crystal  symmetry  experimental value  functional  calculated band gap [eV]
TaCeN₃  R3c, rhombohedral  -  DFT-r2SCAN  1.18
NSF₃  P6₃mc, hexagonal  -  DFT-HSE06  6.44
CdSb  Pbca  band gap = 0.46 eV (298 K)  r²SCAN+rVV10  0.33
cadmium thiogallate (Ga₂CdS₄)  -  band gap = 3.44 eV  DFT-HSE06  3.37
Sn₂RuHf₆  P6̄2m, hexagonal  -  DFT-r2SCAN  0.00
YSrSb  I4/mmm, tetragonal  -  r²SCAN+rVV10  0.00
CsNaAsH  P3m1  -  GW (G₀W₀@r²SCAN)  2.35
Ni₂KAs  P6₃/mmc, hexagonal  -  DFT-r2SCAN  0.00